DFT results

Within TPSSh, ordered AgCuAl0.5In0.5GaSe2Te2 (C2) is found to have a computed bandgap energy of 1.0 eV.
Within HSE06+D3(BJ), Ga2S3 (R-3m) (at 4.5 GPa) is found to have a computed bandgap energy of 0.6 eV. Experiment gives Ga2S3 (α) at ambient pressure an optical gap of 3.42 eV (77 K).
WAu5 (Cmmm) was studied in DFT-HSE06, where its mean density of states in a window of roughly ±0.2 eV centred on EF equals 0.454 states/eV per atom.
Ni3O4Sr (Cmmm) was studied in r²SCAN-L, where its computed bandgap energy equals 0.0 eV.
ordered PbAs0.5P0.5 (Amm2) was studied in DFT-r2SCAN, where its average volume per atom equals 26 Å^3/atom.
C6Cl6 (P21/c) (-0.5% biaxial strain in the (100) plane) was studied in HSE06+D3, where its a equals 8.238 Å, its unit-cell parameter b equals 3.922 Å, its c-axis lattice parameter equals 16.63 Å, its calculated density equals 1.974 g/cm^3, its average nearest-neighbor distance ⟨dNN⟩ equals 1.547 Å and its d_min(C–first shell) equals 1.397 Å.
Br6CdNi2 (P-31m) was studied in DD-r²SCANH, where its magnetic moment equals 0.4 μ_B/atom.
Within DFT-PBEsol, BN3Zr4 (Pm-3m) (at 6 GPa) is found to have a mean density of states in a window of roughly ±0.2 eV centred on EF of 0.307 states/eV per atom.
V6W (R-3) was studied in DFT-r2SCAN, where its mean density of states in a window of roughly ±0.2 eV centred on EF equals 1.425 states/eV per atom.
Within DFT-r2SCAN, Ba3In2O6 (I4/mmm) is found to have an average volume per atom of 17 Å^3/atom. Experimentally, it has a volume of 17.33 Å³/atom (diffraction).
Within MS-B86bl, MoNb2S8Ta (P-6m2) (+3% uniaxial strain along [1-100]) is found to have a mean density of states in a window of roughly ±0.4 eV centred on EF of 0.514 states/eV per atom.
Within SevenNet-l3i5 (machine-learned potential), Nb2Pd4InGa (Pmmm) is found to have an average volume per atom of 17 Å^3/atom.
ordered Sn0.5Si0.5As (I-42d) was studied in DFT (LDA), where its mean density of states in a window of roughly ±0.2 eV centred on EF equals 0.104 states/eV per atom.
ordered Sr2AsCl0.5Br0.5 (P-1) was studied in DFT-r2SCAN, where its formation energy from the elements equals -1.9 eV atom⁻¹.
Ni2CuIn (Pmmn) was studied in PET-OMat-S (machine-learned potential), where its B0 equals 139 GPa.
Cu3NiRu2W2 (Pmmm) was studied in r²SCAN+rVV10, where its mean density of states in a window of roughly ±0.4 eV centred on EF equals 0.716 states/eV per atom.
C10H14FeN4O12 (P-1) (at 8 GPa) was studied in mBJ (remark: doubtful: the run may have ended in a false, metastable or unconverged electronic or spin state), where its largest local magnetic moment (spin contribution) equals 1.901 μ_B.
Within rSCAN, H6MnNaRb (F-43m) (on the lattice of KNaMnH6) (remark: doubtful) is found to have a mh* (harmonic average over directions) of 2.749 m₀.
Within DFT-r2SCAN, ordered Hf2.5Zr0.5ZnO (Amm2) is found to have a distance from zirconium to the furthest atom in its first coordination sphere of 2.289 Å.
Within HSE12s, Cu8ScSi8U3 (I4mm) (+4.5% biaxial strain in the (001) plane) is found to have a mean density of states in a window of roughly ±0.4 eV centred on EF of 0.253 states/eV per atom, a spin polarization near EF of 9.13 % and a largest local magnetic moment (spin contribution) of 2.003 μ_B.
YScCu2O4 (P-3m1) (-2.4% biaxial strain in the (0001) plane) was studied in B3PW91, where its computed lowest direct band-gap energy E_dir equals 4.211 eV.
MgNi2Zr (P4/mmm) (P4/mmm order with 33% unlike pairs) was studied in DFT-r2SCAN, where its average volume per atom equals 15 Å^3/atom.
MoRu2Ti (P4/mmm) (+0.8% biaxial strain in the (100) plane) was studied in AM05, where its average Fermi velocity equals 4.207 10⁵ m/s.
Within DFT (LDA), IrMo4RhTaW (Pmm2) is found to have a computed bandgap energy of 0.0 eV.
Mn2Fe3Ga4 (P-3m1) (at 12 GPa) was studied in DFT-PBEsol, where its mean density of states in a window of roughly ±0.2 eV centred on EF equals 0.848 states/eV per atom, its spin polarization near EF equals -18.51 % and its largest local magnetic moment (spin contribution) equals 1.829 μ_B.
Within WC, BaSn2Te3 (P-3m1) (+2.4% uniaxial strain along [0001]) is found to have a computed bandgap energy of 0.6 eV.
CuInPd2 (P4/mmm) (-1% biaxial strain in the (110) plane) was studied in DFT-r2SCAN, where its average volume per atom equals 15 Å^3/atom.
Mn2Sb3 (R-3c) was studied in PET-OMat-S (machine-learned potential), where its Voigt–Reuss–Hill shear modulus equals 26.75 GPa, its VRH-averaged elastic modulus E equals 68.29 GPa, its single-crystal elastic constant C11 equals 66.96 GPa, its single-crystal elastic constant C12 equals 36.75 GPa, its single-crystal elastic constant C13 equals 42.65 GPa and its single-crystal elastic constant C33 equals 85.71 GPa.
Cu7Fe (I4/mmm) was studied in PBEsol+SOC, where its computed bandgap energy equals 0.0 eV.
Pt2CuGa (P4/mmm) was studied in DFT-HSE06, where its mean density of states in a window of roughly ±0.2 eV centred on EF equals 0.168 states/eV per atom.
Within PBEsol+D3(BJ), AgF6RbSi (P312) is found to have a computed bandgap energy of 3.2 eV.
Within DFT-PBEsol, Pb2S2SeZn (Cmc21) is found to have an average volume per atom of 28 Å^3/atom.